First-principles data

Pd4PtNiMg6 in I4/mmm, No. 139 | MACE-MPA-0 (machine-learned potential) (remark: doubtful: it relaxed to a cell whose proportions differ from the given one's by over 8%) | volume 15.7 Å³/atom
Al3CuSr in Fmm2, No. 42 | PET-MAD-S 1.6 (machine-learned potential) | volume 20.3 Å³/atom
GaAu in Pnma, No. 62 | HSE06 (remark: doubtful: it relaxed to a cell whose proportions differ from the given one's by over 8%) | volume 17.7 Å³/atom [measured: volume = 17.14 Å³/atom (diffraction)]
CoPdSi4 in R-3m | LDA | volume 13.8 Å³/atom
Sr2ZnAl7 in P-4m2 | LDA | volume 20.8 Å³/atom
PdIr in P-6m2, No. 187 | PBEsol | volume 14.3 Å³/atom
OsMn2Si in Pmmm, No. 47 | PBEsol (remark: doubtful) | volume 11.9 Å³/atom
Ga3Ta in Fmmm, No. 69 | HSE06 | volume 15.7 Å³/atom [measured: Ga3Ta (I4/mmm): volume = 16.05 Å³/atom (diffraction)]
ZrHfSe2Te2 in P3m1, No. 156 | vdW-DF3-opt2 | volume 27.7 Å³/atom
Ga6Ir2CeLa in Amm2, No. 38, ε_biax = +1% in the (001) plane | MACE-MPA-0 (machine-learned potential) | volume 20.1 Å³/atom
BiLa3Sc4O12 in P1, No. 1, ε_biax = +2% in the (001) plane | r2SCAN | volume 13.8 Å³/atom
B2AsSb in R3m, No. 160 | SOGGA | volume 15.6 Å³/atom
BaYIn2 in P4/mmm | PBEsol | volume 30.4 Å³/atom
W4Zn3CdO16 in P2, No. 3, ε_biax = +2% in the (100) plane | r2SCAN | volume 11.6 Å³/atom
double perovskite TaLa2NaO6, ε_biax = -2.4% in the (010) plane | SG4 | volume 13.4 Å³/atom
Cu4BaAs2 in Cmmm, No. 65, at p = 15 GPa | PET-OMAD-S (machine-learned potential) | volume 15.3 Å³/atom [measured: Cu4BaAs2 (R-3m) at ambient pressure: volume = 18.09 Å³/atom (diffraction)]
Cd3Mg2SSe4 in R3m, No. 160 | PET-MAD-S 1.6 (machine-learned potential) | volume 27.0 Å³/atom
TiSi3C4 in P-4m2, No. 115, at p = 4 GPa | PET-OMat-S (machine-learned potential) | volume 11.0 Å³/atom
HgNa2Se2 in I4/mmm, No. 139 | PET-OMat-S (machine-learned potential) | volume 30.6 Å³/atom
SnCa2S3 in P-3m1, No. 164 | MACE-MPA-0 (machine-learned potential) | volume 24.3 Å³/atom
CdAuAgMgCa in C2221, No. 20 | PBEsol+D3(BJ) | volume 21.1 Å³/atom
In2SeS in P3m1, No. 156 | rev-vdW-DF2 | volume 28.5 Å³/atom
Au3Ni in C2/m, No. 12 | r2SCAN | volume 15.9 Å³/atom
bismuth tetratitanate (Bi2Ti4O11) in C2/m, No. 12, under uniaxial strain of -1% in the [010] direction | PET-OMAD-S (machine-learned potential) | volume 12.1 Å³/atom [measured: unstrained Bi2Ti4O11 (C2/m): volume = 12.24 Å³/atom (diffraction)]
HfSi2C3 in Imm2 | HSE06 | volume 12.0 Å³/atom
InAg2Au in I4/mmm, No. 139 | HISS | volume 18.4 Å³/atom
SnNi2In in P4/mmm, No. 123 | SCAN+rVV10 | volume 14.9 Å³/atom
NbRh2Hg in I4/mmm, +1% biaxial strain in the (001) plane | r2SCAN | volume 16.1 Å³/atom
CsRbSr2Bi2 in P4mm | LDA | volume 45.0 Å³/atom
A15 SnMo3 in Pm-3n, No. 223, ε_biax = -1.6% in the (110) plane | r2SCAN+SOC | volume 16.2 Å³/atom
tungsten mononitride (WN) in Pm-3m, No. 221 | PBEsol | volume 11.4 Å³/atom [measured: WN (P-6m2): volume = 10.23 Å³/atom (diffraction)]
Pd2ZrP2 in P-3m1, No. 164 | HSEsol | volume 16.0 Å³/atom